First-principles data

Crystal  Symmetry  System  Method  Calculated minimum direct band gap [eV]  experiment
yttrium scandium gold oxide YScAu₂O₆  P2/m  -  vdW-DF-C09  0.586  -
BaV₂As₂O₁₁  R-3m  on the lattice of BaTa2As2O11  MS0  0.773  -
beta-BaZrF₆  -  +3% biaxial strain in the (001) plane, other dimensions held  optB86b-vdW  6.540  -
barium telluride BaTe  P6₃/mmc  -  MS-PBEl  2.033  -
Mg2HfO4  C2/m  -  CAM-B3LYP  8.729  -
chalcopyrite CuAlTe₂  -  -  DFT-HSE06  2.223  band gap = 2.06 eV
MgSiO₃  R32  at 6 GPa  evGW0@r2SCAN  9.227  MgSiO3 (enstatite, Pbca) at ambient pressure: band gap = 8.8 eV (300 K, normal-incidence specular reflectance)
Cs2CdSnCl6  Fm-3m  -  WC  2.461  -
ferroelectric LiNbO₃  -  +2.4% shear strain between [0001] and [1-100]  HISS  5.793  unstrained LiNbO3 (R3c): smallest direct gap = 3.8 eV (single crystal, optical absorption)
scandium niobium oxide ScNbO₄  Cmc2₁  +2.4% biaxial strain in the (001) plane, other dimensions held  vdW-DF3-opt2  3.001  unstrained ScNbO4 (monoclinic wolframite-type, P2/c): band gap = 4.8 eV (powder, UV-vis diffuse reflectance)
zinc blende ZnTe  -  +1.5% shear strain between [110] and [001]  vdW-DF3-opt2  1.052  unstrained ZnTe (cubic, F-43m): band gap = 2.26 eV (300 K)
barium carbide BaC₂  C2/c  -  optB88-vdW  2.025  -
Cd₄Hg₂Se₂TeS₃  C2  at 4 GPa  r2SCAN+rVV10  0.714  -
copper titanium selenide Cu₄TiSe₄  I-42m  on the lattice of Cu4TiS4  SCAN  1.694  unstrained Cu4TiSe4 (cubic, sulvanite-related 2x2x2 superstructure, F-43c): smallest direct gap = 1.31 eV (powder, diffuse reflectance)
Na2LiO3  Cm  -  PBEsol+D3(BJ)  1.713  -
WSTe  R3m  at 3 GPa  r2SCAN+rVV10  1.635  -
tantalum rhodium germanide TaRhGe  F-43m  -  QSGW  2.180  -
silver zinc indium sulfide AgZn₃InS₅  P1  at 2 GPa  DFT-r2SCAN  1.820  -
Na3As  P63/mmc  on the lattice of Na3Sb  DFT-HSE06  0.344  -
lanthanum yttrium arsenide La₃YAs₄  Cmmm  on the lattice of La3YSb4  DFT-HSE06  0.310  -
zinc tin oxide ZnSn₃O₄  Pmm2  -  DFT-HSE06  2.340  -
Pb₈SSe₃Te₄  R-3m  -  DFT-PBEsol  0.362  -
rhombohedral BaTiO₃  -  +2.4% biaxial strain in the (0001) plane, other dimensions held  DFT (LDA)  3.102  unstrained BaTiO3 (P4mm): smallest direct gap = 3.05 eV (298 K, optical absorption)
CdSbO₂I  P2₁/m  -  AM05  2.108  -